Simulation summary

crystal	symmetry	case	theory	remark	result	expt.
IrBiSe	P213	on the lattice of IrBiS	r²SCAN	-	average nearest-neighbor distance ⟨d_NN⟩ 2.541 angstrom; average Se-site bond length (4 nearest neighbors) 2.540 angstrom	-
tetragonal Tl4HgCd3Cl4	I-42m	biaxial ε_∥ = +1.2%, (001) plane	r²SCAN	-	unit-cell parameter a 6.240 angstrom; c lattice constant 18.56 angstrom; mass per unit volume 6.881 g/cc; average nearest-neighbor distance ⟨d_NN⟩ 3.040 angstrom; d_min(Hg–first shell) 3.120 angstrom; first-shell Hg bond distance (max.) 3.120 angstrom	-
monoclinic Cd3ZnSeS2Te	Cm	-	PBEsol	-	formation energy from the elements -0.53 eV per atom	-
rhombohedral Al4C3	R-3m	+3.6% shear strain between [0001] and [11-20]	MACE-MPA-0+D3(BJ) (machine-learned potential)	-	strain energy per atom 4.264 meV atom⁻¹; shearing stress 3.328 GPa	-
YTi2AlC	P4/mmm	-	PET-OMAD-S (machine-learned potential)	-	formation energy from the elements -0.45 eV per atom	-
α-GaTe	-	-	r²SCAN+D3(BJ)	-	unit-cell parameter a 17.60 angstrom; unit-cell parameter b 4.088 angstrom; c lattice constant 10.55 angstrom; mass per unit volume 5.373 g/cc; average nearest-neighbor distance ⟨d_NN⟩ 2.539 angstrom; lattice parameter β (conventional cell) 105.4 deg	a = 17.404, b = 4.077, c = 10.456 Å (on the paper's own axes), density = 5.44 g/cm³ (monoclinic)
Sn3SSe5	P3m1	-	r²SCAN+D3(BJ)	-	effective mass of electrons 0.35 m_0	-
rhombohedral AlInPAs	R3m	under an applied pressure of 3 GPa	HSE06	-	calculated bandgap energy 2.07 eV	-
cubic NiSnSb	F-43m	-	PBEsol	-	atomic volume 20.5 Å3/atom	-
rhombohedral ordered ZnSe0.5Te0.5	R3m	biaxial ε_∥ = +3%, (0001) plane	r²SCAN	-	calculated bandgap energy 1.02 eV	unstrained ZnSe0.5Te0.5 (alloy, F-43m): band gap = 2.3 eV
BP	R-3m	-	LDA	-	formation energy from the elements -0.35 eV per atom	BP (cubic, F-43m): formation enthalpy = -27.6 kcal/mol (298 K)
Al3InS4Se2	Cm	-	TASK	doubtful	directionally averaged hole effective mass (harmonic mean) 2.646 m_0	-